## Zr2Co (No. 140)
r²SCAN results
lattice constant c: 5.599 Å
measured: a = 6.358, c = 5.5 Å (293 K, neutron powder diffraction)

## delafossite AgInO2
r²SCAN results
lattice constant c: 18.940 Å
measured: a = 3.276, c = 18.875 Å (3-layer polytype, powder X-ray diffraction)

## ThOTe (No. 129)
GGA-PBE results
lattice constant c: 7.715 Å
measured: a = 4.11, c = 7.52 Å

## chalcopyrite AgGaS2
r²SCAN results
lattice constant c: 10.392 Å
measured: c = 10.28 Å

## tetragonal Heusler Rh2FeSn
GGA-PBE results
lattice constant c: 7.085 Å
measured: a = 4.15, c = 6.912 Å (tetragonally distorted Heusler, 293 K)

## tetragonal SrWO4
HSE results
lattice constant c: 12.000 Å
measured: a = 5.41, c = 11.92 Å (H0_4 type)

## Sc5Pb3 (No. 193)
r²SCAN results
lattice constant c: 6.190 Å
measured: a = 8.467, c = 6.158 Å (diffraction)

## Ta5Ge3 (No. 140)
GGA-PBEsol results
lattice constant c: 11.963 Å
measured: a = 6.6, c = 12.01 Å (α, tetragonal)

## chalcopyrite CdSnP2 (I-42d)
r²SCAN results
lattice constant c: 11.604 Å
measured: a = 5.9, c = 11.513 Å (X-ray diffraction)

## ZrAu2 (I4/mmm)
r²SCAN results
lattice constant c: 8.822 Å
measured: a = 3.544, c = 8.732 Å (MoSi2 type)

## Sn2P2S6 (No. 7)
r²SCAN results
lattice constant c: 11.845 Å
lattice parameter β: 123.87 deg
measured: a = 9.378, b = 7.488, c = 6.513 Å (ferroelectric monoclinic Pn, Pn setting, x-ray diffraction, on the paper's own axes)

## GdScO3 (Pnma)
GGA-PBE results
lattice constant c: 5.510 Å
measured: a = 5.745, b = 7.929, c = 5.481 Å (diffraction, on the paper's own axes)

## α-PdSn2
GGA-PBEsol results
lattice constant c: 24.401 Å
measured: a = 6.49, c = 24.39 Å (low-temperature, tI48)

## YSi2 (P6/mmm)
r²SCAN results
lattice constant c: 4.000 Å
measured: a = 3.83, c = 4.14 Å (diffraction)

## MoSi2-type OsAl2
GGA-PBEsol results
lattice constant c: 8.301 Å
measured: a = 3.162, c = 8.302 Å (MoSi2 type)

## D022 NbAl3
r²SCAN results
lattice constant c: 8.583 Å
measured: a = 3.841, c = 8.609 Å (D0_22)

## alpha-WB (No. 141)
r²SCAN results
lattice constant c: 16.878 Å
measured: a = 3.115, c = 16.93 Å (α, MoB type)

## Tl2O (No. 166)
r²SCAN results
lattice constant c: 39.441 Å
measured: a = 3.516, c = 37.84 Å (anti-CdI2 polytype, rhombohedral)

## monoclinic ZrO2 (No. 14)
r²SCAN results
lattice constant c: 5.331 Å
measured: a = 5.147, b = 5.204, c = 5.313 Å (X-ray powder diffraction, on the paper's own axes)

## AsI3 (R-3)
r²SCAN results
lattice constant c: 21.817 Å
measured: a = 7.208, c = 21.415 Å (rhombohedral molecular, 300 K, hexagonal setting, synchrotron powder XRD)